compound & space group & system & method & remark & result & observed \\
\hline
face-centered cubic gold & - & - & DFT-PBEsol & doubtful & elastic constant C$_{11}$ 193.9 GPa; ν (Hill average) 0.433; longitudinal wave velocity of the polycrystalline aggregate 3.290 km/s & C11 = 186 GPa (single crystal, 298 K, adiabatic), Poisson's ratio = 0.42 (fcc, as drawn), longitudinal speed of sound = 3.24 km/s (polycrystal, 295 K) \\
rhombohedral WMoSiN & R3m, #160 & at 1.5 GPa & DFT-PBEsol & - & density of states N(E) averaged over approximately E$_{F}$ ± 0.2 eV 0.594 states/eV per atom; Fermi-surface average of v$_{F}$ 4.028 10⁵ m/s & - \\